When HfGeO4 [P-4m2] is calculated with r2SCAN, the formation energy from the elements is -2.61 eV atom⁻¹.
When HfSi₃O₈ [C2] is calculated with HSE06@PBE, the computed Eg^dir is 6.901 eV.
Experiment gives Fe0.25Ni0.75 (Pm-3m) a saturation moment per atom of 1.22 μB (single crystal, 300 K, atomically ordered, volume magnetization). When FeNi₃ [Cmmm] is calculated with PBEsol, the magnetization M is 1.13 μB/atom.
When WTeMo₂O₁₂ [P4] (-0.75% (100) biaxial strain) is calculated with PBEsol, the total energy per atom referenced to zero strain is 1.444 meV per atom and the average in-plane stress (tensile positive) is -2.332 GPa.
We ran PBEsol on CsCl-type LuIr (remark: doubtful) and found that its near-Fermi-level density of states (DOS, window half-width ≈ 0.2 eV) is 0.200 states/eV per atom and its mean magnitude of the group velocity on the Fermi surface is 2.328 10⁵ m/s.
We ran PBE on Cu7Al2Ga2 [P-6m2] (+1% uniaxial strain along [1-100]) and found that its average strain perpendicular to the loading direction is -0.269 %.
We ran PBEsol on Mg₄ZrTiO₈ [C2/m] (uniaxially strained by +1.5% along [001]) and found that its a-axis length is 10.50 Å, its b is 5.989 Å, its lattice parameter c is 6.225 Å, its ρ_calc is 3.820 g/cm^3, its ⟨dNN⟩ is 1.993 Å and its distance from oxygen to the closest atom in its first coordination shell is 1.941 Å.
When LiInIr₄O₈ [F-43m] (-1% (001) biaxial strain) is calculated with PBE, the ρ_calc is 9.661 g/cm^3, the ⟨dNN⟩ is 2.093 Å, the distance from lithium to the closest atom in its first coordination shell is 2.160 Å, the maximum distance from Li to its first-shell neighbors is 2.160 Å and the (001) out-of-plane strain is 1.192 %.
We ran PBEsol on TlBi₂ [P6/mmm] (remark: doubtful) and found that its mean magnitude of the group velocity on the Fermi surface is 10.59 10⁵ m/s.
We ran PBE on In2Ga2AlP5 [R3m] (at 1 GPa) and found that its a-axis length is 4.003 Å, its lattice parameter c is 49.20 Å, its ρ_calc is 4.020 g/cm^3, its ⟨dNN⟩ is 2.408 Å, its distance from gallium to the closest atom in its first coordination shell is 2.366 Å and its maximum distance from Ga to its first-shell neighbors is 2.429 Å.
We ran PBEsol on Ta₂NbPO₁₀ [Pmm2] (remark: doubtful) and found that its hole effective mass (harmonic mean over directions) is 2.435 m_0.
We ran PBEsol on LiSbF6 [R-3] and found that its low-frequency dielectric constant is 5.1.
When In₇P₃Sb₄ [Imm2] (uniaxially strained by +0.5% along [100]) is calculated with PBE, the maximum distance from In to its first-shell neighbors is 2.836 Å and the average strain perpendicular to the loading direction is -0.146 %.
Experiment gives NaBeAs (P63/mmc) a volume of 18.85 Å³/atom (diffraction). We ran PET-MAD-S 1.6 (machine-learned potential) on NaBeAs [P6₃/mmc] (initially P63/mmc) and found that its mean atomic volume is 18.7 A^3/atom.
We ran PBEsol on ordered GeS₀.₅Te₀.₅ [Cm] (uniaxially strained by +1.2% along [100]) and found that its CBM effective mass is 0.15 m_0.
We ran PBEsol on MgAgZn₂ [Fm-3m] (under 12 GPa) and found that its mean atomic volume is 14.1 A^3/atom.